Calculated properties

compound	symmetry	case	functional	result	experimental value
alpha-CdP2	-	-2.4% equibiaxial strain in (001)	mBJ	calculated smallest direct gap 2.238 eV	unstrained CdP2 (P43212): band gap 2.02 eV (single crystal, 293 K)
orthorhombic ordered In0.6Al0.4As	Imm2, no. 44	-	HSE06	calculated smallest direct gap 1.253 eV	-
orthorhombic In3AlP3As	Amm2, no. 38	-	HISS+SOC	calculated smallest direct gap 2.136 eV	-
wurtzite ZnO	P63mc	+2% uniaxial strain along [11-20]	HISS	calculated smallest direct gap 3.442 eV; energy relative to the unstrained cell 2.041 meV/atom; uniaxial stress, positive in tension 2.805 GPa	unstrained ZnO (P63mc): band gap 3.44 eV (0 K)
monoclinic LuAgS2	C2, no. 5	-	rVV10	calculated smallest direct gap 2.217 eV	-
monoclinic ZnMoO4	P2_1/c, no. 14	-	HISS	calculated smallest direct gap 6.825 eV	ZnMoO4 (wolframite, P2/c): band gap 3.22 eV
monoclinic Cs2SnCl4Br2	C2/m, no. 12	-	r²SCAN	calculated smallest direct gap 2.591 eV	-
trigonal Sr3Ti2ZrO9	P-3m1, no. 164	-	HSE06	calculated smallest direct gap 3.990 eV	-
tetragonal Cs2TaOI4Br	I4mm, no. 107	-	WC	calculated smallest direct gap 0.884 eV	-
orthorhombic ordered InP0.75Sb0.25	Amm2, no. 38	-0.75% equibiaxial strain in (100)	HSE06	calculated smallest direct gap 0.229 eV	-
MgHgO2	R-3m	at 4 GPa	DD-r2SCANH	calculated smallest direct gap 4.175 eV	-
ScGaCO	R-3m	-	DD-RSH-CAM	calculated smallest direct gap 2.434 eV	-